How well do first-principles methods describe BaCuScS3 (Cmcm)?

Band gap
- calculated, PBEsol: 0.71 eV
- calculated, BLYP: 0.89 eV
- calculated, HSE06: 1.77 eV
- calculated, r2SCANh: 1.71 eV
- calculated, DD-r2SCANH with spin-orbit coupling: 1.96 eV
- calculated, B3PW91: 2.17 eV
- calculated, TASK: 1.55 eV
- calculated, an optimally tuned hybrid with spin-orbit coupling: 2.16 eV
- calculated, HSEsol: 1.66 eV
- calculated, AM05: 0.80 eV
- calculated, r2SCAN: 1.06 eV
- calculated, vdW-DF2: 0.90 eV
- calculated, r2SCAN+rVV10: 1.03 eV
- calculated, PBE: 0.85 eV
- expt.: 2.06 eV (optical gap, at an unstated temperature, by diffuse reflectance, on a powder)